tetragonal ditantalum silicide [I4/mcm]
functional: DFT-PBEsol
average volume per atom: 16 Å³ per atom

15R-zinc(II) sulfide, starting from R3m structure 2
functional: PET-OMAD-S (machine-learned potential)
average volume per atom: 19 Å³ per atom
lab value: volume 19.85 Å³/atom (15-layer polytype, diffraction)

cubic NiNbSi [F4̄3m]
functional: DFT-PBEsol
remark: without LO-TO splitting
ω_max(Γ): 305 cm-1

NaLaHf2O6 [Amm2]
functional: MACE-MPA-0 (machine-learned potential)
remark: without LO-TO splitting
ω_max(Γ): 786 cm-1

cubic GaIn₃P₄ [P4̄3m]
functional: rSCAN
heat of formation: -0.4 eV/atom

monoclinic Nb₂VTaO₁₀ [Cm], at 5 GPa
functional: DFT-PBEsol
orientationally averaged effective hole mass (harmonic average): 1.946 m_0

hexagonal NiMg₂ [P6₂22], -1.2% biaxial strain parallel to (101̄0)
functional: PET-OMAD-S (machine-learned potential)
E(ε) − E(0): 2.032 meV/atom
mean in-plane stress (negative in compression): -1.650 GPa

tetragonal ZrTiBa₂O₆ [P4/mmm], at 4.5 GPa
functional: DFT-PBEsol
relative volume change: -2.486 %

Li2ClF [P4/mmm], -1.5% uniaxial strain along [100]
functional: PBE+D3(BJ)
remark: doubtful
lowest zone-center optical phonon frequency (negative if imaginary): -214.5 cm-1

gamma-C2S, -1.2% biaxial strain parallel to (010)
functional: PET-MAD-S 1.6 (machine-learned potential)
E(ε) − E(0): 2.087 meV/atom
mean in-plane stress (negative in compression): -2.020 GPa

monoclinic hafnium zirconate [P2₁/m]
functional: rSCAN
calculated Eg (direct): 4.900 eV

rhombohedral GaInPAs [R3m], (0001)-plane biaxial strain: +1.5%, cell clamped out of plane
functional: GFN1-xTB (tight binding)
E(ε) − E(0): 4.737 meV/atom
mean in-plane stress (negative in compression): 1.996 GPa

cubic SrVO3 [Pm-3m], -1% biaxial strain in the (110) plane
functional: DFT-PBE
ρ_calc: 5.409 g/cm^3
mean nearest-neighbor separation: 2.082 angstrom
distance from oxygen to the closest atom in its first coordination shell: 1.917 angstrom
longest O bond length in the first coordination shell: 1.933 angstrom
εzz (z normal to the (110) plane): 0.654 %

monoclinic Zn₅FeO₆ [Cm]
functional: MACE-MPA-0 (machine-learned potential)
remark: without LO-TO splitting
ω_max(Γ): 493 cm-1

WS2 [P63/mmc], +2% biaxial strain in the (0001) plane, other dimensions held
functional: PBE+D3(BJ)
E(ε) − E(0): 12.77 meV/atom
mean in-plane stress (negative in compression): 5.638 GPa

rhombohedral In₂Al₇Ni₆ [R3], -1.2% strain applied along the [11̄00] axis
functional: DFT-PBE
mean strain normal to the load axis: 0.313 %

tetragonal Sn₃HfS₈ [P4/mmm], at 5 GPa
functional: DFT-PBE
DOS near EF (about ±0.4 eV): 0.598 states/eV per atom

orthorhombic CdGeO₂ [Pnma]
functional: DFT (LDA)
remark: doubtful: it includes the strain energy of another functional's geometry
heat of formation: -1.2 eV/atom

ilmenite-type magnesium metastannate [R3̄]
functional: DFT (LDA)
average volume per atom: 11 Å³ per atom

rock-salt NaCl [Fm3̄m], -1% strain applied along the [001] axis
functional: DFT (LDA)
E(ε) − E(0): 0.468 meV/atom
axial stress under uniaxial loading (tensile positive): -0.738 GPa

trigonal PbSi₂ [P3m1]
functional: PBE+rVV10L
DOS near EF (about ±0.4 eV): 0.260 states/eV per atom

monoclinic Sn₃GeSi₂N₈ [Pm], -2% biaxial strain parallel to (001)
functional: PET-MAD-S 1.6 (machine-learned potential)
E(ε) − E(0): 8.880 meV/atom
mean in-plane stress (negative in compression): -5.360 GPa

rhombohedral AuSbSSe [R3m], at 3 GPa
functional: rSCAN
conduction-band effective mass: 0.25 m_0

HgSnS2 [P-6m2]
functional: DFT-PBE
DOS near EF (about ±0.2 eV): 0.171 states/eV per atom

AgAlCl4 [P-42c]
functional: DFT-PBEsol
average volume per atom: 29 Å³ per atom

tetragonal strontium zirconium oxide [P4mm], at 6 GPa
functional: DFT-PBEsol
calculated band gap Eg: 3.3 eV

rhombohedral Sc₂SeTe₂ [R3m]
functional: DFT (LDA)
bulk modulus B0: 39 GPa

cubic hafnium dioxide
functional: DFT (LDA)
average volume per atom: 10 Å³ per atom
lab value: volume 11.15 Å³/atom (diffraction)

trigonal Pt₃ZrS₆Se₂ [P3m1]
functional: PBE+D3(BJ)
remark: doubtful
DOS near EF (about ±0.4 eV): 0.151 states/eV per atom

BN [F-43m], at 4.5 GPa
functional: DFT-PBE
calculated band gap Eg: 4.5 eV
lab value: BN (cubic, F-43m) at ambient pressure: band gap 6.1 eV

monoclinic Ir₃WO₈ [C2/m], -1.5% biaxial strain parallel to (100)
functional: PET-MAD-S 1.6 (machine-learned potential)
average volume per atom: 11 Å³ per atom

Zn3P2 [Pn-3m], at 1.5 GPa
functional: DFT-r2SCAN
calculated band gap Eg: 0.0 eV
lab value: Zn3P2 (P42/nmc) at ambient pressure: band gap 1.5 eV (300 K, direct)